compound & space group & method & result & experiment \\
\hline
Zn3As2 & P42/nmc & MACE-MPA-0 (a learned potential that was trained on PBE), at its own relaxed structure and not DFT's & energy of formation -0.1 eV/atom & formation enthalpy = -136 kJ/mol \\
CsCl-type AuEr & - & PBE & volume 23 Å³/atom & volume = 21.94 Å³/atom (diffraction) \\
tetragonal Pb$_2$CsBr$_5$ & I4/mcm & LDA, Reuss's bound, as under hydrostatic pressure & bulk modulus 19 GPa & bulk modulus = 11.5 GPa (tetragonal layered, high-pressure diffraction) \\
B35 FeGe & - & BEEF-vdW & energy of formation 0.0 eV/atom & - \\